First-principles data

HSE predicts that ordered Ge0.5Si0.5O2 (space group Cmmm, orthorhombic) has a calculated E_gap of 4.37 eV.

revPBE predicts that barium silicide (space group P6/mmm, hexagonal) has a calculated E_gap of 0.00 eV. Experiment gives BaSi2 (phase not stated) a band gap of 1.3 eV (indirect, approximate).

LDA gives TiTa2Si6 (space group C222, orthorhombic) a D(E) averaged from about 0.2 eV below to about 0.2 eV above E_F of 0.233 states/eV per atom.

PBE+D3(BJ) predicts that ordered W0.5Mo0.5OS (space group P-6m2, hexagonal) (ε_biax = +2% in the (0001) plane, all other strains zero) has a D(E) averaged from about 0.2 eV below to about 0.2 eV above E_F of 0.138 states/eV per atom, a ΔE vs. the undeformed cell of 13.59 meV/atom and an avg. in-plane stress (+ = tension) of 7.606 GPa.

HSE gives InSbSe3 (space group Cm, monoclinic) (at a pressure of 0.5 GPa) a calculated smallest direct gap of 1.658 eV. Experimentally, InSbSe3 (Pnma) at ambient pressure has a band gap of 0.92 eV (optical measurement).

GGA-PBEsol gives SrClI (space group F-43m) a m_e* of 0.62 m₀.

GFN1-xTB (tight binding) predicts that AlB6N6Sb (space group Fmm2, orthorhombic) has an atomic volume of 10.7 Å^3/atom.

rSCAN predicts that ordered Sn0.5Si0.5O2 (space group C2, monoclinic) (remark: doubtful: it includes the strain energy of another functional's geometry) has a formation energy per atom of -2.26 eV atom⁻¹.

MS2 gives BaPbSn2O6 (space group Pmm2, orthorhombic) (remark: doubtful: it includes the strain energy of another functional's geometry) a formation energy per atom of -2.02 eV atom⁻¹.

GGA-PBE predicts that ordered In0.5Ga0.5AlO3 (space group R3, rhombohedral) (+2.4% (0001) biaxial strain) has a calculated E_gap of 2.63 eV.

MACE-MPA-0 (machine-learned potential) predicts that ordered In0.2Ga0.8P0.8Sb0.2 (space group R3m, rhombohedral) has a formation energy per atom of -0.29 eV atom⁻¹.

PBE+D3(BJ) predicts that β-MgCl2 (space group P-3m1) has a Hill-averaged shear modulus G_H of 12.86 GPa, an E_VRH of 32.20 GPa, a relative energy vs. the R-3m polymorph of -0.07 meV/atom and a Poisson's ratio ν_H in the Hill approximation of 0.252.